Compound	Symmetry	System	Functional	Remark	Result	measured
Mg2HgZn5Se8	P3m1, #156	-1.5% axial strain in the [11-20] direction	DFT (PBEsol)	without LO-TO splitting	highest phonon wavenumber at q = 0 (without LO–TO splitting) 333 cm-1	-
NaRhF6	R-3, #148	biaxially strained by -2.4% in the (0001) plane, cell otherwise fixed	AM05	-	density of states within about 0.2 eV of the Fermi energy 0.865 states/eV per atom; degree of spin polarisation around EF -99.93 %; largest on-site spin moment 1.114 Bohr magnetons	-
Pb5Se3Te2	R3m, #160	-	DFT (PBEsol)	-	average volume per atom 39.1 A^3/atom	-
CdPbO3	R-3, #148	-	r2SCAN+rVV10	-	average volume per atom 13.8 A^3/atom	-
monoclinic Ga2S3	Cc	-	r2SCAN meta-GGA	without LO-TO splitting	highest phonon wavenumber at q = 0 (without LO–TO splitting) 405 cm-1	highest zone-centre phonon 407 cm⁻¹ (powder, Raman scattering)
AuAgPb4	P4/mmm	-	optPBE-vdW	-	density of states within about 0.2 eV of the Fermi energy 0.669 states/eV per atom	-
Lu3GeS2	P-3m1, #164	-	DFT (PBEsol)	without LO-TO splitting	highest phonon wavenumber at q = 0 (without LO–TO splitting) 287 cm-1	-
Mg2HgSTe2	Imm2, #44	-	r2SCAN meta-GGA	-	a-axis lattice constant 4.448 angstrom; b-axis lattice constant 4.465 angstrom; lattice parameter c 18.46 angstrom; D_calc 4.860 g cm⁻³; mean distance to the closest neighbouring atom 2.658 angstrom	-
Tl4GeBi2S	I-42m	-	DFT (PBEsol)	without LO-TO splitting	highest phonon wavenumber at q = 0 (without LO–TO splitting) 178 cm-1	-
Zr4C3N	Pm-3m, #221	-	SevenNet-l3i5 (machine-learned potential)	-	average volume per atom 13.0 A^3/atom	-
AgCu2AsTe4	I-42m, #121	(001)-plane biaxial strain: -1.6%	r2SCAN meta-GGA	-	a-axis lattice constant 6.063 angstrom; lattice parameter c 12.06 angstrom; D_calc 6.143 g cm⁻³; mean distance to the closest neighbouring atom 2.582 angstrom; shortest center-to-vertex distance in the Te coordination polyhedron 2.540 angstrom; distance from tellurium to the furthest atom in its first coordination sphere 2.752 angstrom	-
Al4P2AsSb	P-42m, #111	-	DFT (PBEsol)	-	bulk modulus B0 73 GPa	-
D019 WCo3	P63/mmc	-3% biaxial strain in the (0001) plane, other dimensions held	EAM (force field)	-	lowest q = 0 optical phonon frequency ν_opt (minus sign if imaginary) -79.37 cm-1	-
La4Cu2LiZnSi4	Imm2, #44	-	BEEF-vdW	-	formation energy per atom -0.59 eV atom⁻¹	-
CaMg2PAs	Cm, #8	-	DFT (PBEsol)	-	low-frequency dielectric constant 15.3	-
I4BrF3	Imm2, #44	-	PBEsol+D3	-	bulk modulus B0 22 GPa	-
HfSSe	P3m1, #156	at the lattice parameters of MoSSe	r2SCAN+D3(BJ)	-	density of states within about 0.4 eV of the Fermi energy 0.374 states/eV per atom	-
CsKCd2SPo2	Cm, #8	-	r2SCAN meta-GGA	-	formation energy per atom -0.89 eV atom⁻¹	-
Pb2FeO2F2	I4/mmm, #139	-	r2SCAN-L	doubtful: it includes the strain energy of another functional's geometry	formation energy per atom -1.69 eV atom⁻¹	-
TiNb4	R-3m, #166	-	r2SCAN meta-GGA	without LO-TO splitting	highest phonon wavenumber at q = 0 (without LO–TO splitting) 209 cm-1	-
Pb3GeSn2S2Se4	Amm2	-	DFT (PBEsol)	doubtful: the gap is so narrow that the bands may be inverted	hole conductivity effective mass (directional harmonic mean) 0.151 m_0	-
Hf3Sc2Zn	P4/mmm	-	r2SCAN meta-GGA	-	formation energy per atom -0.01 eV atom⁻¹	-
KRhTe2	P-3m1, #164	-	rev-vdW-DF2	-	average volume per atom 28.9 A^3/atom	-
ZrAuGa	P-6m2	-	DFT (PBEsol)	-	density of states within about 0.4 eV of the Fermi energy 0.410 states/eV per atom	-